{"formula": "Cu10AlIn", "sg": "P-62m, no. 189", "case": "+1% biaxial strain in the (0001) plane", "xc": "r²SCAN", "lattice strain Δd/d0 of the (0001) planes [%]": -0.695}
{"formula": "RuNi3Cu4", "sg": "Cmm2", "case": "+2.25% shear strain between [010] and [100]", "xc": "PBEsol", "density of states N(E) averaged over approximately EF ± 0.2 eV [states/eV per atom]": 1.216, "spin polarization around the Fermi energy [%]": -28.29, "maximum local spin moment [Bohr magnetons]": 0.324, "elastic strain energy [meV atom⁻¹]": 2.279, "shear stress τ [GPa]": 2.862}
{"formula": "Ni12MgSi3", "sg": "P4/mmm, no. 123", "xc": "HSE06", "net magnetization [Bohr magnetons per atom]": 0.39}
{"formula": "Cs3K2AgSb2", "sg": "R-3m, no. 166", "xc": "r²SCAN", "formation enthalpy [eV atom⁻¹]": -0.55}
{"formula": "SrMg2F6", "sg": "C2/m", "xc": "r²SCAN", "cell volume per atom [Å3/atom]": 14.0}
{"formula": "HfNbZn6", "sg": "P4/mmm, no. 123", "xc": "r²SCAN-L", "density of states N(E) averaged over approximately EF ± 0.2 eV [states/eV per atom]": 0.489}
{"formula": "orthorhombic tridymite (SiO2)", "sg": "C2221", "case": "+1.8% shear strain between [001] and [100]", "xc": "GLLB-SC", "calculated smallest direct gap [eV]": 10.12, "measured": "unstrained SiO2 (P42/mnm): optical gap 8.75 eV (single crystal, 290 K, optical absorption threshold)"}
{"formula": "Ag2CdPbO4", "sg": "P2/m", "xc": "r²SCAN", "density of states N(E) averaged over approximately EF ± 0.2 eV [states/eV per atom]": 0.159}
{"formula": "Ca2Ir4InGe3", "sg": "P-4m2", "xc": "PBEsol", "formation enthalpy [eV atom⁻¹]": -0.54}
{"formula": "AgMnTe2", "sg": "R3m, no. 160", "xc": "PBEsol", "remark": "not the ground state", "density of states N(E) averaged over approximately EF ± 0.2 eV [states/eV per atom]": 0.518, "Fermi-surface average of vF [10⁵ m/s]": 3.923, "maximum local spin moment [Bohr magnetons]": 3.713, "orbital moment m_orb of the most strongly magnetic element [Bohr magnetons]": 0.060}
{"formula": "V2Ni3", "sg": "I4/mmm", "xc": "r²SCAN", "density of states N(E) averaged over approximately EF ± 0.2 eV [states/eV per atom]": 0.972}
{"formula": "La4CoPdSn8", "sg": "Cm, no. 8", "xc": "r²SCAN", "formation enthalpy [eV atom⁻¹]": -0.71}
{"formula": "MoRu3Ni2", "sg": "Amm2, no. 38", "case": "-1% uniaxial strain along [100]", "xc": "PBEsol", "density of states N(E) averaged over approximately EF ± 0.2 eV [states/eV per atom]": 1.020, "elastic strain energy [meV atom⁻¹]": 1.858, "uniaxial tensile stress (negative in compression) [GPa]": -4.332}
{"formula": "Li3GaH6", "sg": "C2/m, no. 12", "xc": "HSE06+BSE", "real part of the complex refractive index at 589 nm with excitonic effects": 2.362}
{"formula": "Zn4S2SeTe", "sg": "Pm, no. 6", "case": "-2.4% biaxial strain in the (001) plane", "xc": "GW (G₀W₀@r²SCAN)", "calculated band gap [eV]": 1.83}
{"formula": "Ta3V3N10", "sg": "Amm2", "case": "+1% biaxial strain in the (001) plane", "xc": "PBEsol", "directionally averaged hole effective mass (harmonic mean) [mₑ]": 0.424, "elastic strain energy [meV atom⁻¹]": 2.299, "average in-plane stress (tensile positive) [GPa]": 3.325}
{"formula": "MgHg3Se4", "sg": "Pc, no. 7", "xc": "r²SCAN", "shortest center-to-vertex distance in the Hg coordination polyhedron [angstrom]": 2.667, "maximum first-shell Hg–neighbour separation r_max [angstrom]": 2.691}
{"formula": "RbK2Cu3Bi2", "sg": "R-3m, no. 166", "xc": "PET-MAD-S 1.6 (machine-learned potential)", "remark": "without LO-TO splitting", "highest Γ-point phonon frequency [cm^-1]": 230}
{"formula": "W2N3I3", "sg": "Pm, no. 6", "xc": "r²SCAN+rVV10", "a-axis length [angstrom]": 4.907, "b-axis lattice constant [angstrom]": 3.129, "cell parameter along the c axis [angstrom]": 12.38, "crystal density [g/cm3]": 6.912, "mean distance to the closest neighbouring atom [angstrom]": 2.309, "β angle of the conventional unit cell [°]": 92.99}
{"formula": "Ba2Pd2TeSeO12", "sg": "C2, no. 5", "xc": "PBEsol", "compression modulus [GPa]": 102}
{"formula": "Sc4PTe4", "sg": "I4/m, no. 87", "xc": "r²SCAN", "formation enthalpy [eV atom⁻¹]": -1.40}
{"formula": "Li2CoInF7", "sg": "Ima2", "xc": "PBE+U", "a-axis length [angstrom]": 10.83, "b-axis lattice constant [angstrom]": 6.968, "cell parameter along the c axis [angstrom]": 7.893}
{"formula": "BaSr2CaTe4", "sg": "P2/m, no. 10", "xc": "PBEsol", "remark": "doubtful", "electron effective mass m* [mₑ]": 0.34}
{"formula": "NaAg2PCl6", "sg": "R3, no. 146", "xc": "rev-vdW-DF2", "directionally averaged hole effective mass (harmonic mean) [mₑ]": 1.152}